Computed values

crystal, symmetry, system, method, remark, result, experiment
PbSrSTe, R3m, -, DFT-HSE06, -, formation enthalpy -1.30 eV per atom, -
Pb3ZrTi2O9, Cmmm, at 6 GPa, vdW-DF3-opt1, -, orientationally averaged effective hole mass (harmonic average) 0.449 mₑ, -
Y4SnPTe2, Imma, -, DFT (LDA), -, mean density of states in a window of roughly ±0.4 eV centred on E_F 0.297 states/eV per atom, -
L10 PtCo, -, uniaxial strain ∥ [001]: +0.5%, DFT-PBEsol, -, mean strain normal to the load axis -0.151 %, -
Al8Ag2Ni3Rh3, "P4/mmm, No. 123", -, HSEsol, -, mean density of states in a window of roughly ±0.4 eV centred on E_F 0.279 states/eV per atom, -
C5As4, "R3c, No. 161", -, BEEF-vdW, -, formation enthalpy 1.23 eV per atom, -
PtCo4Rh3, "Pmm2, No. 25", -, SevenNet-0 (machine-learned potential), -, frequency of the lowest Γ-point optical mode (negative values denote imaginary frequencies) 51.26 1/cm, -
RhNiCsCl6, "P-31m, No. 162", -, PBEsol+DMFT, -, largest local d moment surviving at long times in the paramagnet 1.838 Bohr magnetons; maximum equal-time d-shell moment 1.879 Bohr magnetons, -
orthorhombic perovskite MgTiO3, Pnma, -, mBJ, -, computed band gap E_g 3.47 eV, "MgTiO3 (geikielite, R-3): band gap 3.7 eV"
NbS2 (niobium(IV) sulfide), "P63/mmc, No. 194", uniaxial strain ∥ [11-20]: -3%, r²SCAN+D3(BJ), -, computed band gap E_g 0.00 eV, "unstrained NbS2 (phase not stated): band gap 0 eV (a metal, no gap)"
Ba2RuFeO6, Fm-3m, -, r²SCAN+rVV10, -, magnetization M 0.80 μB/atom, -
Au3W, "Pmmn, No. 59", -, DFT-PBEsol, -, atomic volume 16.5 A^3/atom, -
ZnLiNaTe2, "P3m1, No. 156", -1.5% (0001) biaxial strain, DFT-HSE06, -, lattice parameter along the a axis 4.404 Å; lattice parameter c 7.724 Å; density 4.487 g/cm³; mean distance to the closest neighbouring atom 2.760 Å; minimum first-shell coordination distance d_min of Li 2.665 Å; longest Li–neighbour distance in the first coordination sphere 3.137 Å, -
ZnPd2Ni4Re, "P-4m2, No. 115", -, DFT-PBEsol, -, atomic volume 12.2 A^3/atom, -
sulvanite Cu3NbS4, P-43m, -, revTPSS, -, conduction-band effective mass 1.26 mₑ, -
SnZn4Te5, R-3m, -, DFT-r2SCAN, -, atomic volume 25.0 A^3/atom, -
Sc4PAsBi2, "P2/m, No. 10", -3% (010) biaxial strain, OFR2, -, atomic volume 21.7 A^3/atom, -
BaSiH6, "Fm-3m, No. 225", -, RS-DDH, -, computed band gap E_g 4.52 eV, -
NiFe, "P4/mmm, No. 123", at the lattice parameters of FePt, PBEsol+SOC, -, mean density of states in a window of roughly ±0.2 eV centred on E_F 0.867 states/eV per atom; highest spin magnetic moment among all atomic sites 2.872 Bohr magnetons; highest atom-resolved orbital moment m_L in absolute value 0.072 Bohr magnetons, "unstrained NiFe (alloy, Fm-3m): ordered moment 2.6 μB (for Fe, neutron diffuse scattering)"
Au2BaSiS3Se, "C2, No. 5", "ordering with C2 symmetry, 40% of pairs unlike", PET-OMat-S (machine-learned potential), -, energy relative to the P1 ordering with 50% unlike pairs -1.523 meV atom⁻¹, -
NiMoW2, "Fm-3m, No. 225", at the lattice parameters of Ti2MoNi, DFT (LDA), -, highest spin magnetic moment among all atomic sites 0.000 Bohr magnetons, -
Ta3ZrMg5, "C2, No. 5", -, MS-B86bl, -, mean density of states in a window of roughly ±0.4 eV centred on E_F 0.586 states/eV per atom, -
K2BaMnV2O8, P-3m1, "+2% biaxial strain in the (11-20) plane, other dimensions held", DFT-HSE06, -, magnetization M 0.36 μB/atom, -
Tl5Cu, "P4/mmm, No. 123", -, DFT-PBEsol, without LO-TO splitting, maximum zone-center phonon frequency (no LO-TO splitting) 95 1/cm, -
AlCoTi2, "I4/mmm, No. 139", -, DFT (LDA), -, computed band gap E_g 0.00 eV, -
AlPSSe3, "P1, No. 1", -, TASK, -, conduction-band effective mass 0.80 mₑ, -
Ti4CN, "Cmmm, No. 65", -, TM, -, mean density of states in a window of roughly ±0.2 eV centred on E_F 0.547 states/eV per atom, -
InCdLiTe2Se, "P1, No. 1", "ordering with P1 symmetry, 56% of pairs unlike", DFT-r2SCAN, -, formation enthalpy -0.78 eV per atom, -
PdFeN2, "I-42d, No. 122", -, PET-OMat-S (machine-learned potential), -, formation enthalpy 0.25 eV per atom, -
CaPdPtGe2, I-4m2, -, DFT-HSE06, -, frequency of the lowest Γ-point optical mode (negative values denote imaginary frequencies) 53.32 1/cm, -
ZrPo, P63/mmc, +1% uniaxial strain along [1-100], DFT-HSE06, -, atomic volume 25.7 A^3/atom, unstrained ZrPo (P63/mmc): volume 24.30 Å³/atom (diffraction)
TiNb2HfO8, "P2/m, No. 10", -, WC, -, magnetization M 0.08 μB/atom, -